Calculated properties

Formula, Space group, Case, Theory, Result, experimental value
Rb2AgVS4, Fddd, -, DFT-PBE, atomic volume 29.8 Å^3/atom, volume = 28.16 Å³/atom (diffraction)
Na2Mn2MoN4, I-42m, -, DFT (r2SCAN), calculated energy gap 0.90 eV, -
La3Sn2Si, C2/c, -, DFT (r2SCAN), formation energy per atom -0.84 eV/atom, -
TlInMo2O8, P-3m1, -, hybrid DFT (HSE06), calculated minimum direct band gap 5.38 eV, -
PbIF, I4/mmm, -, r2SCAN+rVV10, calculated energy gap 2.49 eV, -
KLiTe, F-43m, -, DFT (r2SCAN), net magnetization 0.00 μB/atom, -
B2 HfOs, -, no spin, DFT-PBE, formation energy per atom -0.66 eV/atom, HfOs (Pm-3m): formation enthalpy = -93.4 kJ/mol
defect chalcopyrite CdGa2Te4, I-4, -, DFT-PBE, atomic volume 33.7 Å^3/atom, volume = 31.32 Å³/atom (diffraction)
(PHF2)(HPOF2), P-1, -, r2SCAN+rVV10, calculated energy gap 4.92 eV, -
La2Ir5B4, Fmmm, -, DFT-PBE, formation energy per atom -0.71 eV/atom, -
CaPt2Si, R-3m, -, DFT (r2SCAN), formation energy per atom -0.89 eV/atom, -
EuYScZrO6, P21, -, DFT (r2SCAN), formation energy per atom -3.69 eV/atom, -
Cs2KLaCl6, Fm-3m, -, r2SCAN0, atomic volume 37.8 Å^3/atom, -
VMoO5, Cc, -, DFT (r2SCAN), atomic volume 10.9 Å^3/atom, VMoO5 (P4/n): volume = 13.30 Å³/atom (diffraction)
ZrPtBe2, Fm-3m, -, DFT (r2SCAN), net magnetization 0.00 μB/atom, -
BaMgHgAs2, P3m1, -, hybrid DFT (HSE06), calculated energy gap 0.19 eV, -
Ca2BN2(N3), P2/m, -, DFT (r2SCAN), net magnetization 0.00 μB/atom, -
LaPaSe4, P2/m, -, hybrid DFT (HSE06), calculated energy gap 2.12 eV, -
Pb2CuO2Cl2, I4/mmm, species: O2, r2SCAN+rVV10, decomposition energy per O2 released 3.17 eV per molecule; first-stage gravimetric O2 release capacity 2.8 %, -
Na7V2F11, C2/m, -, r2SCAN+U, net magnetization 0.00 μB/atom, -
LiMnCoGe, F-43m, -, DFT-PBE, net magnetization 0.75 μB/atom, -
Ba2HgSb2, Cmc21, -, hybrid DFT (HSE06), calculated energy gap 0.50 eV, -
SrIn4, C2/m, -, DFT (r2SCAN), atomic volume 32.5 Å^3/atom, -
Sc2NiRh5B2, P4/mbm, -, DFT (r2SCAN), maximum local moment m_max 1.00 Bohr magnetons; magnetisation μ_0M 0.15 T; spin polarization ratio at the Fermi energy (absolute value) 8 %; FM stabilisation energy against the most favourable competing order 25 meV per magnetic atom, -